Calculated properties

| crystal | symmetry | functional | volume [Å3/atom] | expt. |
|---|---|---|---|---|
| barium copper tungsten oxide (Ba2CuWO6) | Fm-3m, cubic | PBEsol | 13.2 | Ba2CuWO6 (I4/m): volume = 13.37 Å³/atom (diffraction) |